compound  symmetry  case  method  theoretical bandgap energy [eV]  lab value
SrAg2Te2  I4/mmm  -  DFT (r2SCAN)  0.96  -
LaHgSbO  P4/nmm  on the lattice of LaHgAsO  hybrid DFT (HSE06)  0.00  -
trigonal AcF2I  #164  -1.6% uniaxial deformation along [1-100]  DFT (LDA)  4.10  -
triclinic Ag4Mg2Si2Se5S3  #1  -  DFT (PBEsol)  0.95  -
Ba2ZnAsSb  P21/m  -  GW (G0W0@r²SCAN)  1.02  -
hexagonal AgIrMg4Ge2  #187  -  r²SCAN+SOC  0.00  -
tetragonal Pd2Sc3Mg  #123  -  optB88-vdW  0.00  -
ThCr2Si2-type Ni2LaAs2  -  under biaxial strain of +1.5% in the (001) plane  r²SCAN-L  0.00  -
SnSi2Ge  Cm  -  SCAN  0.37  -
hexagonal lithium peroxide (LiO)  #189  -  hybrid DFT (HSE06)  4.14  LiO (P63/mmc): optical gap 3.0 eV (powder, 295 K, UV/Vis diffuse reflectance)
K3BrI2  P-3m1  -  DFT (r2SCAN)  4.46  -
Zr2Nb4C3  P-3m1  -  PBEsol+DMFT  0.00  -
rhombohedral ordered In0.4Al0.6Sb  #166  -  r²SCAN+SOC  0.00  -
tetragonal PtMgSrGe2  #119  under biaxial strain of +2.25% in the (001) plane  HSE12  0.00  -
rhombohedral LuRb2CsI6  #146  -  SOGGA  3.87  -
tetragonal NiNbSrAs2  #119  -  DFT (LDA)  0.00  -
Na2MnSnS4  I-4  on the lattice of Na2MnSnSe4  GW (G0W0@r²SCAN)  2.74  unstrained NaSn0.5Mn0.5S2 (alloy, trigonal, R-3m): band gap 0.7 eV
monoclinic ZrSnNa2Se3S  #6  -  rSCAN  0.00  -
cubic CuAgSb  #216  (001) plane strained biaxially by -4.5%, remaining dimensions unchanged  LAK  0.00  -
tetragonal Tl2SCl4IBr  #107  -  evGW@r²SCAN  3.11  -
rhombohedral AuCs2H  #166  -  hybrid DFT (HSE06)  2.71  -
pyrite-type silica  -  -  PBE0  7.40  SiO2 (amorphous): band gap 8.9 eV (approximate)
TiRuTe  F-43m  on the lattice of ZrRuTe  HSE12  1.47  -
tetragonal BiCaO2I  #107  using the PbBiO2I cell parameters  DFT (r2SCAN)  2.13  -